| compound | space group | system | method | cell volume per atom [A^3/atom] | lab value |
|---|---|---|---|---|---|
| orthorhombic SrCa3Te2S2 | Cmmm | - | DFT (r2SCAN) | 29 | - |
| monoclinic Cs4AuHCl2 | P2/m | +0.5% uniaxial strain along [010] | DFT-PBEsol | 40 | - |
| Ti2MoAu | P4/mmm | - | mBEEF | 16 | - |
| rhombohedral ordered TaAs0.5P0.5 | R3m | - | DFT-PBEsol | 16 | - |
| tetragonal Zr4Cu | I4/mmm | - | DFT (r2SCAN) | 21 | - |
| Ta4Cr | R-3m | - | DFT-PBEsol | 16 | - |
| monoclinic K2InI5 | C2 | - | r2SCAN+D4 | 49 | - |
| orthorhombic Hg2ZnSeTe2 | Imm2 | at 6 GPa | DFT-PBEsol | 27 | - |
| trigonal BaCoAsO6 | P312 | - | hybrid DFT (HSE06) | 13 | - |
| tetragonal zirconium monosulfide | P4/nmm | - | optB88-vdW | 18 | volume = 19.88 Å³/atom (diffraction) |
| orthorhombic AlB2N3 | Imm2 | at 5 GPa | DFT (r2SCAN) | 7 | - |
| trigonal Ba3SrNb2O9 | P-3m1 | - | DFT (LDA) | 15 | Ba3SrNb2O9 (P63/mmc): volume = 16.33 Å³/atom (diffraction) |
| MgPb3S2Se2 | R3m | - | MACE-MPA-0 (machine-learned potential) | 26 | - |
| orthorhombic Pb3SeTe2 | Immm | - | vdW-DF3-opt2 | 33 | - |
| alpha-Bi2SeO5 | - | +1.6% biaxial strain in the (100) plane | r2SCAN+D3(BJ) | 16 | unstrained Bi2SeO5 (Aem2): volume = 15.91 Å³/atom (293 K, diffraction) |
| trigonal HgSiPH | P3m1 | - | rev-vdW-DF2 | 21 | - |
| Sr4CdO5 | I4/mmm | - | DFT (r2SCAN) | 16 | - |
| In4PAs2Sb | P-4m2 | - | PET-OMat-S (machine-learned potential) | 30 | - |
| cubic NiCuTe | F-43m | - | DFT (LDA) | 16 | - |
| rhombohedral Ta4Mo | R-3m | - | OFR2 | 17 | - |
| monoclinic HgTl2PbCl4 | C2/m | -1% biaxial strain in the (100) plane | r2SCAN+SOC | 31 | - |
| MgHgZnSe3 | P3m1 | - | AM05 | 26 | - |
| rhombohedral cadmium metastannate | R3c | - | DFT (LDA) | 12 | - |
| rhombohedral InGa4Al2As7 | R3m | - | DFT (r2SCAN) | 24 | - |